compound  symmetry  measured  theory  volume per atom [Å^3/atom]
Mg-Pd-Au compound MgPdAu6  Fmmm  -  EAM (force field)  17.0
chromium palladium phosphide CrPdP  P-62m  -  SevenNet-0 (machine-learned potential)  14.3
Pt2NiSi4  R-3m  -  r2SCAN+rVV10  14.8
wurtzite CdS  -  volume 25.12 Å³/atom (diffraction)  HSE  25.6
Ca2RhAl3  P63/mmc  -  GGA-PBEsol  19.3
titanium zirconium cobalt silicide TiZrCoSi2  F222  -  r²SCAN  15.4
α′-Ag3In  Pm-3m  volume 17.79 Å³/atom (diffraction)  PET-MAD-S 1.6 (machine-learned potential)  18.4
Fr6Rb2Cu5Ag3  Fmmm  -  HSE  45.1